First-principles data

## In2CuAuO2Se2 in P-4m2
TM results
mean density of states in a window of roughly ±0.2 eV centred on EF: 0.221 states/eV per atom

## NbLiN2 in R-3m
PBEsol0 results
theoretical smallest direct gap: 2.897 eV

## Cu3Au-type Ir3Hf, 2 GPa
BEEF-vdW results
mean density of states in a window of roughly ±0.2 eV centred on EF: 0.739 states/eV per atom
average Fermi velocity: 4.732 10⁵ m/s
Hill-averaged shear modulus GH: 157.1 GPa
isotropic Young's modulus in the Voigt–Reuss–Hill (VRH) scheme: 396.6 GPa
elastic modulus C11: 414.7 GPa
elastic modulus C12: 210.1 GPa

## C6H9N3S2 in P2_1
SCAN0 results
theoretical smallest direct gap: 3.765 eV

## chromium monosilicide in P2_13, +1.5% equibiaxial strain in (110)
DFT-PBEsol results
energy relative to the unstrained structure: 7.156 meV/atom
average in-plane normal stress (+ tensile, − compressive): 6.330 GPa

## ordered In0.5Al0.5P in P3m1
PET-OMat-S (machine-learned potential) results
average volume per atom: 23.5 Å^3/atom

## La5PAs4 in Immm
DFT (r2SCAN) results
enthalpy of formation: -1.85 eV per atom

## Co6ZrGe6 in P6/mmm
DFT (r2SCAN) results
average volume per atom: 12.9 Å^3/atom
measured: volume = 13.32 Å³/atom (diffraction)

## In2B3N5 in I-4m2, 8 GPa
DFT (r2SCAN) results
theoretical energy gap: 0.98 eV

## ZrCdN2 in I4_1/amd, +1.5% [001] uniaxial strain, lateral dimensions fixed
hybrid DFT (HSE06) results
theoretical smallest direct gap: 2.559 eV
energy relative to the unstrained structure: 1.493 meV/atom
tension-positive uniaxial stress: 2.720 GPa

## ordered Sn0.5Ge0.5Se2 in C2/m
CAM-B3LYP results
remark: doubtful
theoretical energy gap: 2.91 eV

## In5GaP3Sb3 in P3m1
DFT-PBEsol results
average volume per atom: 28.8 Å^3/atom